formula & space group & system & functional & remark & result & expt. \\
\hline
AuKSeS & Pmc2_1, No. 26 & - & SevenNet-0 (machine-learned potential) & - & G_VRH 6.05 GPa; E_VRH 15.99 GPa; frequency of the highest optical mode at Γ in the computed cell 264.7 cm⁻¹; formation energy referenced to the P4/mbm phases of KAuSe2 and KAuS2 -2.425 meV atom⁻¹; Poisson's ratio (Voigt–Reuss–Hill average) 0.321; longitudinal wave speed cL in a polycrystal 2.092 km s⁻¹ & - \\
Al3Ti6C2N & Cm, No. 8 & biaxially strained by -2.4% in the (010) plane & MACE-MPA-0 (machine-learned potential) & - & V/N 13.2 Å^3/atom & - \\
Nb5TaHf2S12 & P1, No. 1 & - & TPSS & doubtful: it includes the strain energy of another functional's geometry & formation energy per atom -1.12 eV per atom & - \\
Ga3InTe2Se2 & R3m, No. 160 & biaxially strained by -1% in the (0001) plane & r²SCAN+D4 & - & strain energy 1.738 meV atom⁻¹; mean biaxial stress (tension positive) -0.989 GPa & - \\
SiO2 & I4_1/amd, No. 141 & fixed GeO2 cell & rigid-ion Morse (force field) & without LO-TO splitting & highest Γ-point phonon frequency 870 cm⁻¹ & unstrained SiO2 (rutile (stishovite), P42/mnm): highest zone-centre phonon = 967 cm⁻¹ (Raman scattering) \\
HfAl2MgN4 & P2/m, No. 10 & - & PET-OMAD-S (machine-learned potential) & - & incompressibility 232 GPa & - \\
PbTe & P6_3/mmc, No. 194 & biaxially strained by -1.2% in the (11-20) plane & PBEsol & - & strain energy 1.630 meV atom⁻¹; mean biaxial stress (tension positive) -0.617 GPa & - \\
AlMoTi2N2 & Imm2, No. 44 & under 8 GPa pressure & HSE06 & - & V/N 11.4 Å^3/atom & - \\
AlGa3BAs5 & R3m, No. 160 & - & PET-MAD-S 1.6 (machine-learned potential) & - & incompressibility 73 GPa & - \\
CdTe & - & ε = +4.5% along [110], all other strain components zero & r²SCAN & doubtful & relative permittivity εr (electronic contribution, averaged over directions) 7.689; directionally averaged long-wavelength refractive index 2.773 & unstrained CdTe (sphalerite, F-43m): electronic permittivity = 7.21; unstrained CdTe (zincblende, F-43m): refractive index = 2.75 (at 1400 nm, 300 K) \\
CaAu2In & P4/mmm & - & LDA & - & N(E) within ~0.2 eV of EF 0.368 states/eV per atom; average Fermi velocity 8.779 10⁵ m/s & - \\
ScPSe3 & P2_1/m, No. 11 & - & PBEsol & - & CBM effective mass 0.11 m_0 & - \\
Ni6TaSi4 & P-6m2, No. 187 & - & PET-OMat-S (machine-learned potential) & without LO-TO splitting & highest Γ-point phonon frequency 445 cm⁻¹ & - \\
AuKF6 & R-3, No. 148 & - & r²SCAN+D3(BJ)-ATM & - & formation energy per atom -1.71 eV per atom & - \\
LiKO & Cmce, No. 64 & - & N12 & - & relative permittivity εr (electronic contribution, averaged over directions) 2.964; directionally averaged long-wavelength refractive index 1.722 & - \\
CaMn2O8 & P-3m1 & - & r²SCAN+D3(BJ) & - & calculated band gap Eg 1.87 eV & - \\
In2RhY & Cmcm, No. 63 & - & HSE06 & - & calculated band gap Eg 0.00 eV & - \\
AgRb4H5 & R-3m, No. 166 & fixed Rb4KH5 cell & GW (G0W0 from r²SCAN) & - & calculated band gap Eg 2.47 eV & - \\
BiSbSTe2 & P2/m, No. 10 & - & rVV10 & - & formation energy per atom -0.28 eV per atom & - \\
AlGaIn3N5 & R3m, No. 160 & - & PBEsol & - & min. optical phonon freq. at Γ (imag. as negative) 57.41 cm⁻¹ & - \\
MgSrSSe & R3m, No. 160 & - & PBEsol & - & V/N 23.2 Å^3/atom & - \\
NiCu3 & Pm-3m & on the lattice of NiPt3 & r²SCAN+SOC & doubtful & N(E) within ~0.2 eV of EF 0.600 states/eV per atom & - \\
AlGaCaS4 & P4/nbm, No. 125 & - & PBEsol & - & min. optical phonon freq. at Γ (imag. as negative) 86.39 cm⁻¹; relative permittivity εr (electronic contribution, averaged over directions) 5.713; directionally averaged long-wavelength refractive index 2.390; ne − no 0.225 & - \\
Mo4Ti3 & R-3m, No. 166 & - & SCAN & - & N(E) within ~0.2 eV of EF 1.151 states/eV per atom & - \\
Al3InSb4 & P3m1, No. 156 & - & PBE0 & without LO-TO splitting & highest Γ-point phonon frequency 330 cm⁻¹ & - \\
TiZnAl & Immm & - & r²SCAN & - & V/N 15.3 Å^3/atom & - \\
RhNb3 & Pm-3n, No. 223 & -1% axial strain in the [110] direction & r²SCAN & - & N(E) within ~0.2 eV of EF 0.662 states/eV per atom; strain energy 1.155 meV atom⁻¹; axial stress under uniaxial loading (tensile positive) -2.168 GPa & - \\
In3GaTe6 & R3 & - & r²SCAN & - & calculated density 6.212 g/cm3; avg. NN distance rNN 2.868 Å; lattice parameter along the a axis 7.394 Å; lattice parameter c 19.98 Å; mean bond length between the Te site and its 4 nearest neighbours 2.961 Å & - \\
Al3In3Y2 & Pmmm, No. 47 & - & PBEsol & - & incompressibility 70 GPa & - \\
LaCuAs2 & R-3m & - & PBEsol & without LO-TO splitting & highest Γ-point phonon frequency 160 cm⁻¹ & - \\
Pt & Fm-3m & +3% uniaxial strain along [001], other dimensions held & PET-OMat-S (machine-learned potential) & - & strain energy 12.33 meV atom⁻¹; axial stress under uniaxial loading (tensile positive) 7.742 GPa & - \\
W3MoS3Se5 & P3m1 & at 1.5 GPa & rVV10 & - & calculated lowest direct bandgap 0.818 eV & - \\